Simulation summary

Compound; Symmetry; System; Method; Result; experiment
(100) Tl₅SrTiVS₈ surface; P2₁, monoclinic; -; r2SCAN+rVV10; IP 5.59 eV; -
(011̄4) Mg₂ScS₃ surface; P3̄m1, trigonal; -; r2SCAN+rVV10; WF 2.62 eV; -
BiVO₃; P2₁/c, monoclinic; -; r2SCAN+U; lowest optical phonon frequency at Γ 31 1/cm; -
zinc cyanamide; R3̄m, rhombohedral; -; DD-r2SCANH with spin-orbit coupling; offset of the lowest direct gap above the band gap computed with DD-r²SCANH 1.32 eV; -
CsNdO₂; P6₃/mmc, hexagonal; -; r2SCAN+rVV10; E_f -2.83 eV atom⁻¹; -
BaLa2WO7; P21/c; -; r²SCAN; ε_elec from r2SCAN 4.62; -
Sc₃BN; R3̄m, rhombohedral; spin-orbit: if heavy; isotropic Eliashberg theory in r2SCAN; r2SCAN-based isotropic Migdal–Eliashberg critical temperature corrected for spin-orbit interaction where applicable 0.3 K; -
ZrNb3O8; P-4m2; -; r²SCAN; net magnetization 0.00 μ_B/atom; -
lead sesquioxide; P2₁/c, monoclinic; -; HSE06; atomic volume 15.6 Å^3/atom; volume = 15.28 Å³/atom (diffraction)
ZnGaAlGeAs₄; I4̄, tetragonal; -; r²SCAN; "ρ_calc 4.89 g cm⁻³; decomposition energy ΔE_d (compound minus competing phases) 13 meV atom⁻¹; energy of cohesion 3.28 eV atom⁻¹"; -
ZrTi; Amm2; -; r²SCAN; "transport spin polarization (negative if minority spins dominate) 0.00 %; smallest principal plasma frequency 2.08 eV; maximum directional plasma frequency ω_p,max 2.47 eV; resistivity–mean free path product 23.0 10⁻¹⁶ Ω m²; minimum ρλ over the transport axes 19.8 10⁻¹⁶ Ω m²; resistivity × electron MFP, worst axis 28.1 10⁻¹⁶ Ω m²"; -
NaLiBeF₄; Cmcm, orthorhombic; -; r²SCAN; atomic volume 10.3 Å^3/atom; -